formula  space group  method  result  experiment
bismuth dioxide (BiO₂)  C2/c  PBE  mean atomic volume 15.8 Å³/atom  volume = 13.98 Å³/atom (diffraction)
tantalum dioxyfluoride (TaO₂F)  Pc  HSE06  theoretical minimum direct band gap 5.68 eV  TaO2F (perovskite-type with empty A site, Pm-3m): band gap = 4.1 eV (powder, diffuse reflectance)
Ti3In  Fm-3m  r2SCAN  net magnetization 0.62 Bohr magnetons per atom  -
LiAlTiO₄  Imma  r2SCAN  net magnetization 0.00 Bohr magnetons per atom  -
Ga₂CrVO₆  R3  PBE  volumetric mass density 5.55 g/cm³; signed distance to the hull of all other phases (positive above) 74 meV/atom; cohesive energy (E_coh) 5.25 eV per atom; density of states at the Fermi level 0.25 per eV per atom  -
MgAlBO₄  I4̄  r2SCAN  formation energy from the elements -2.94 eV per atom  -
Y₃Zr₇Si₈  P6̄2m  r2SCAN  mean atomic volume 19.8 Å³/atom  -
cesium lithium tungstate (CsLiWO₄)  R3  PBE  formation energy from the elements -2.29 eV per atom  -
CsAuCl₃  P4₂/n  HSE06  theoretical electronic band gap 2.41 eV  -
LaMg₃N₃  P3̄1m  r2SCAN  volumetric mass density 4.11 g/cm³; cohesive energy (E_coh) 4.24 eV per atom  -
CsPaF₆  R3̄  PBEsol  volumetric mass density 4.99 g/cm³  -
MnHfF₆  Fm3̄m  r2SCAN+U  mean atomic volume 17.4 Å³/atom  -
Cs₆RbTlO₄  P3m1  r2SCAN+rVV10  formation energy from the elements -1.17 eV per atom  -
Fe₂SeS₃  Pmn2₁  the RPA on the volume (on PBEsol's orbitals)  RPA equilibrium volume 14.34 Å³/atom  -
LiAlSi₂O₆  C2  r2SCAN  formation energy from the elements -3.03 eV per atom  LiAlSi2O6 (α-spodumene, C2/c): formation enthalpy = -3.162 eV/atom (298 K)
MgAuIn  P6̄2m  r2SCAN  theoretical electronic band gap 0.00 eV  -
LiAg₂I₃  Cmme  r2SCAN+rVV10  net magnetization 0.00 Bohr magnetons per atom  -
TiFeCo₂  Fm3̄m  PBE  volumetric mass density 7.45 g/cm³; signed distance to the hull of all other phases (positive above) 20 meV/atom; cohesive energy (E_coh) 5.29 eV per atom; density of states at the Fermi level 0.73 per eV per atom  -
SnVO4  Cmmm  r2SCAN+U  formation energy from the elements -2.19 eV per atom  -
SeBr2  Pnn2  HSE06  theoretical minimum direct band gap 2.09 eV  -
Sr₃Mn₃BiP₃  Fmmm  r2SCAN  formation energy from the elements -1.01 eV per atom  -
TlYCdTe3  R3m  r2SCAN+rVV10  mean atomic volume 34.4 Å³/atom  -
Mn₂TiWO₆  R3  r2SCAN  site magnetic moment (max.) 4.08 μB; μ0M 0.85 T; Fermi-level spin polarization magnitude 100 %; E(lowest non-FM order) − E(FM) 19.9 meV per magnetic atom  -
calcium digermanide (CaGe₂)  P6₃mc  the RPA on formation and cohesion (on PBEsol's orbitals)  RPA atomization energy per atom 3.42 eV per atom; energy of formation from the elements within the RPA -0.48 eV per atom  -